Calculated properties

BaLaCu2Zn2 (space group P-3m1) by r2SCAN+SOC -> E_f -0.19 eV per atom
BaPd2 (space group P6/mmm) by PET-OMat-S (machine-learned potential) -> bulk modulus 53 GPa
L11 PdAg (space group R-3m) by GGA-PBEsol -> volume 15.5 Å³/atom
SrCaMgTeO6 (space group Cm) by HSE06 hybrid DFT -> volume 12.1 Å³/atom
Zn4SSe2Te (space group Pmm2), +1.2% [100]/[010] shear strain by HSE06 hybrid DFT -> theoretical smallest direct gap 2.009 eV, E_strained − E_unstrained 0.200 meV atom⁻¹, τ_shear 0.225 GPa
RhCu2Al3 (space group P-3m1) by mBEEF -> volume 12.9 Å³/atom
K2CuI (space group Cmcm) by PET-MAD-S 1.6 (machine-learned potential) -> lowest zone-center optical phonon frequency (negative if imaginary) 21.96 cm^-1
ScPO4 (scandium phosphate) (space group P21/c) by r2SCAN meta-GGA -> volume 9.2 Å³/atom; vs measured: ScPO4 (I41/amd): volume = 10.43 Å³/atom (diffraction)
ZnV2O6 (space group Amm2) by r2SCAN meta-GGA -> lowest zone-center optical phonon frequency (negative if imaginary) 47.05 cm^-1, relative permittivity ε_r (electronic contribution, averaged over directions) 3.796, n_∞ (orientational average) 1.948
MAX-phase Ti2AlN by optB88-vdW -> density of states within about 0.2 eV of the Fermi energy 0.477 states/eV per atom
Zr2WSi6 (space group C222) by GGA-PBEsol -> density of states within about 0.2 eV of the Fermi energy 0.241 states/eV per atom, polycrystalline shear modulus in the Voigt-Reuss-Hill approximation 125.8 GPa, isotropic Young's modulus in the Voigt–Reuss–Hill (VRH) scheme 301.5 GPa, Hill-averaged Poisson ratio 0.199, longitudinal sound velocity v_l (polycrystalline) 7.158 km/s, transverse sound velocity v_t of the polycrystalline aggregate 4.389 km/s
NbVW (space group P-3m1), +1.8% [0001]/[1-100] shear strain by SevenNet-0 (machine-learned potential) -> lowest zone-center optical phonon frequency (negative if imaginary) 75.54 cm^-1